crystal & symmetry & system & theory & result & measured \\
\hline
ScTi$_{10}$Pt$_{2}$B$_{18}$ & Cmmm, orthorhombic & element: Pt & r²SCAN & surface energy for the energetically favored orientation and termination 1.92 J m⁻²; plan-view Pt share of the lowest-surface-energy plane 51 % & - \\
Li$_{2}$TiTeO$_{6}$ & Pnn2, orthorhombic & - & r²SCAN & density 4.54 g/cc; formation energy ΔE$_{cp}$ relative to the most competing phases -15 meV atom⁻¹ & - \\
Ba2Pt3 & Cmce & - & r²SCAN+rVV10 & net magnetic moment μ 0.00 μ_B/atom & - \\
Y7ScO12 & C2/c & (11-1) surface & r²SCAN & non-dissociative H$_{2}$ adsorption energy with the r2SCAN functional -0.13 eV & - \\
SbF$_{3}$ (antimony trifluoride) & Ama2, orthorhombic & - & HSE06 & theoretical E$_{g}$ (direct) 6.11 eV; theoretical band-gap energy (incl. SOC) 5.61 eV & optical gap 4.3 eV (UV-vis-NIR absorption edge) \\
AlTi$_{4}$N$_{4}$ & I4/m, tetragonal & - & r²SCAN & density 4.93 g/cc; formation energy ΔE$_{cp}$ relative to the most competing phases 213 meV atom⁻¹; energy of cohesion 6.17 eV/atom; DOS(E$_{F}$) 0.39 per eV per atom & - \\
(10-1)-oriented MnAl$_{2}$O$_{5}$ surface & C2/c, monoclinic & - & r²SCAN & IP 6.90 eV & - \\
(100)-oriented BiInS surface & C2/m, monoclinic & - & r²SCAN+rVV10 & E$_{surf}$ 0.18 J m⁻² & - \\